{"formula": "YbO", "sg": "Fm-3m", "xc": "r²SCAN", "bulk modulus B0 [GPa]": 132, "measured": "bulk modulus 130 GPa (give or take 10, by x-ray diffraction under pressure)"}
{"formula": "LuAuAl", "sg": "Pnma", "xc": "r²SCAN", "bulk modulus B0 [GPa]": 111}
{"formula": "monoclinic Hg4CdO5", "sg": "#5", "xc": "r2SCAN+rVV10", "bulk modulus B0 [GPa]": 58}
{"formula": "PbCl2-type europium(II) chloride", "xc": "r2SCAN+rVV10", "bulk modulus B0 [GPa]": 42}
{"formula": "CoB", "sg": "Pnma", "xc": "GGA-PBE", "bulk modulus B0 [GPa]": 305}
{"formula": "W2Re4B3", "sg": "Ibam", "xc": "r²SCAN", "bulk modulus B0 [GPa]": 384}
{"formula": "tetragonal Mo3ReSi8", "sg": "#123", "xc": "r²SCAN", "bulk modulus B0 [GPa]": 225}
{"formula": "monoclinic Cd2P6O17", "sg": "#14", "xc": "r2SCAN+rVV10", "bulk modulus B0 [GPa]": 44}
{"formula": "trigonal TiVBe4", "sg": "#164", "xc": "r²SCAN", "bulk modulus B0 [GPa]": 136}
{"formula": "tetragonal BaCoAl4Si2", "sg": "#123", "xc": "r²SCAN", "bulk modulus B0 [GPa]": 89}
{"formula": "trigonal Li2YbO2", "sg": "#164", "xc": "r²SCAN", "bulk modulus B0 [GPa]": 103}
{"formula": "PbFCl-type lanthanum fluorosulfide", "xc": "GGA-PBE", "bulk modulus B0 [GPa]": 91}
{"formula": "KCu4Se3", "sg": "P4/mmm", "xc": "r²SCAN", "bulk modulus B0 [GPa]": 46}
{"formula": "paraelectric hexagonal YMnO3", "sg": "P63/mmc", "xc": "r2SCAN+U", "bulk modulus B0 [GPa]": 171}
{"formula": "Rb2NaBiF6", "sg": "Fm-3m", "xc": "GGA-PBE", "bulk modulus B0 [GPa]": 31}
{"formula": "TiTaCo", "sg": "Fddd", "xc": "GGA-PBE", "bulk modulus B0 [GPa]": 182}